Calculated properties

Na₂AgPO₄ (#82) | r²SCAN | net magnetization: 0.00 μB per atom
KNbF₆ (#148) | GGA-PBE | net magnetization: 0.00 μB per atom
NaTlF₂ (#166) | r²SCAN | net magnetization: 0.00 μB per atom
ordered GeSe₀.₅S₁.₅ (#122) | HSEsol | net magnetization: 0.00 μB per atom
BaFeSiO₄ (#6) | r2SCAN+U | net magnetization: 0.00 μB per atom
KTiCl2F2 (Cmmm) | r2SCAN+U | net magnetization: 0.00 μB per atom
SmMgTl (#189) | GGA-PBE (remark: 4f moments left out) | net magnetization: 0.00 μB per atom
Li2VF5 (C2/c) | r2SCAN+U | net magnetization: 0.00 μB per atom
Sr₂CdP₂ (#36) | HSE | net magnetization: 0.00 μB per atom
Y₆FeBi₂ (#189) | r2SCAN+rVV10 | net magnetization: 0.03 μB per atom
CrNiAs (#189) | r2SCAN+rVV10 | net magnetization: 1.05 μB per atom; vs measured: net moment = 0.37 μB/atom (at 4.2 K, from magnetisation, by an Arrott plot, on a polycrystal)
Cd₃Si₁₃P₁₂Cl₁₀ (#147) | r2SCAN+rVV10 | net magnetization: 0.00 μB per atom
UMgCoIr5 (P4/mmm) | GGA-PBE | net magnetization: 0.21 μB per atom
infinite-layer BaFeO₂ | r²SCAN | net magnetization: 0.00 μB per atom
BaPtP (#198) | GGA-PBE | net magnetization: 0.00 μB per atom
Cs2SrSn4 (P21/m) | r²SCAN | net magnetization: 0.00 μB per atom